First-principles data

With LDA, we obtain for NbTaK2O6 (space group P4/mmm, no. 123) (remark: doubtful) a mean electron mass of 0.39 m_e. With AM05, we obtain for 2H-gallium(III) antimonide (on the lattice of AlSb) a calculated band gap of 0.00 eV. As measured, GaSb (P63mc) has a band gap of 0.84 eV (nanostructure, monochromated valence EELS onset).